Calculated properties

crystal & symmetry & system & method & compression modulus [GPa] & measured \\
\hline
Sr6SnPbO2 & Fm-3m & - & PBEsol+D3(BJ) & 55 & - \\
wurtzite cadmium selenide & P6$_{3}$mc, hexagonal & - & PBEsol & 52 & bulk modulus = 54 GPa (polycrystal, 298 K) \\
Na2O & Fm-3m & - & PBEsol & 49 & bulk modulus = 55.6 GPa (synchrotron powder X-ray diffraction in a diamond anvil cell) \\
tetragonal PTO & - & 10 GPa & PBEsol & 195 & PbTiO3 (tetragonal perovskite, P4mm) at ambient pressure: bulk modulus = 88 GPa (single crystal, Brillouin light scattering) \\
Ti$_{3}$AlC & Pm$\bar{3}$m, cubic & - & PET-OMAD-S (machine-learned potential) & 149 & bulk modulus = 140.4 GPa (powder) \\
Hg$_{4}$TeS$_{3}$ & P$\bar{4}$3m, cubic & - & Stillinger-Weber (force field) & 60 & - \\
TaWNb$_{2}$ & F$\bar{4}$3m, cubic & - & PBEsol & 221 & - \\
LaPb$_{3}$ & Pm$\bar{3}$m, cubic & 4 GPa & PBEsol & 73 & - \\
WTa2Pt & P4/mmm & - & r2SCAN & 259 & - \\
NbVIr$_{6}$ & Fm$\bar{3}$m, cubic & - & PBEsol & 351 & - \\
Sc3GaN4 & I4/mmm & - & PET-OMAD-S (machine-learned potential) & 200 & - \\
Rh$_{3}$Ag & P4/mmm, tetragonal & - & PBEsol & 225 & - \\